Computed values

[vdW-DF] Ca₈Pd₆CuAg [No. 42], (100) in-plane biaxial strain of -3%: density of states within about 0.4 eV of the Fermi energy = 0.388 states/eV per atom
[r2SCAN] CoPtPdNi₅ [No. 123], +1% [110] uniaxial strain: density of states within about 0.2 eV of the Fermi energy = 0.980 states/eV per atom, near-EF spin polarization = -68.03 %, maximum site-projected spin moment = 2.086 μB
[r2SCAN] GeO2 [C2/m]: calculated E_gap = 4.38 eV [lab value: GeO2 (rutile, P42/mnm): band gap = 4.68 eV]
[HSE06] BaRuNi₃O₈ [No. 166]: maximum site-projected spin moment = 2.148 μB
[HSE06] Cd₂Hg₂ZnSe₅ [No. 119], +1% [001] uniaxial strain: calculated E_gap = 0.76 eV
[HLE17] VAu₂ [No. 63]: magnetic moment = 0.00 μB/atom
[r2SCAN] La3Pd2Ge4 [C2/m], -1% uniaxial strain along [010]: lattice constant a = 11.52 Å, cell length b = 4.290 Å, c = 8.636 Å, mass per unit volume = 7.308 g/cm³, average nearest-neighbor distance = 2.724 Å, smallest first-neighbour distance of lanthanum = 3.233 Å
[rev-vdW-DF2] V₂Re₂Se₅Te₃ [No. 156] (remark: doubtful): magnetic moment = 0.13 μB/atom
[PBEsol] Fe6SnSi [R-3m]: E_form = -0.15 eV/atom
[r2SCAN] ScTi₂MnO₆ [No. 146]: magnetic moment = 0.60 μB/atom
[PBEsol] MoP₂ [No. 191]: calculated E_gap = 0.00 eV [lab value: MoP2 (orthorhombic Cmc21): band gap = 0 eV (metallic, no gap)]
[vdW-DF2] Mg₃CdSn₂Se₆ [No. 99] (remark: doubtful: it includes the strain energy of another functional's geometry): E_form = -0.64 eV/atom